orthorhombic PrFeO3: calculated and measured properties

Volume: calculated: PBE+U 12.33 Å³/atom; r2SCAN+U 12.09 Å³/atom; HSE 12 Å³/atom | lab: 11.90 Å³/atom (diffraction)
Formation energy: calculated: PBE+U -2.808 eV/atom; HSE -2.668 eV/atom; r2SCAN+U -2.783 eV/atom | lab: -1365 kJ/mol, or -2.829 eV/atom (formation enthalpy, compiled experimental thermochemistry)
Density: calculated: r2SCAN+U 6.72 g/cm³; HSE 6.78 g/cm³ | lab: 6.82 g/cm³ (single crystal, X-ray density, X-ray diffraction); 6.79 g/cm³ (orthorhombic); 6.789 g/cm³ (perovskite, from unit-cell volume)